Simulation summary

* GaAl3O6 (space group Pm): LDA computed bandgap 2.85 eV; vs experimental value: GaAl3O6 (alloy, R-3c): band gap 7.88 eV (film, XPS energy-loss onset)
* Sb2STe2 (space group R3m), 1.5 GPa: PBE+D3(BJ) computed bandgap 0.28 eV
* cubic perovskite lanthanum scandium oxide (space group Pm-3m): r2SCAN computed bandgap 3.27 eV; vs experimental value: LaScO3 (Pnma): band gap 6.0 eV (onset of optical conductivity)
* HfSi2CGe2 (space group Cm): r2SCAN computed bandgap 0.00 eV
* Ba4SrZr5O15 (space group Cmmm): PBE computed bandgap 3.20 eV
* Zr2Br3Cl5 (space group P1), +1% biaxial strain in the (001) plane: HSE06 computed bandgap 4.23 eV
* W2MoSi4Ge2 (space group C2), under biaxial strain of -1.2% in the (001) plane: LDA computed bandgap 0.00 eV
* FeIrPdNi (space group Pmmm): PBE computed bandgap 0.00 eV
* NiCu3 (space group R-3m), under biaxial strain of +1% in the (0001) plane: LDA computed bandgap 0.00 eV; vs experimental value: unstrained Cu0.75Ni0.25 (alloy, Fm-3m): band gap 0 eV (metallic, no gap)
* wurtzite ZnSe (space group P63mc): rSCAN computed bandgap 1.73 eV; vs experimental value: band gap 2.8 eV (wurtzite, 300 K, direct)
* CdZrO2Br2 (space group P4mm): PBE+D3(BJ) computed bandgap 1.34 eV
* HfWSiPd (space group Pmmm): LDA (VWN) computed bandgap 0.00 eV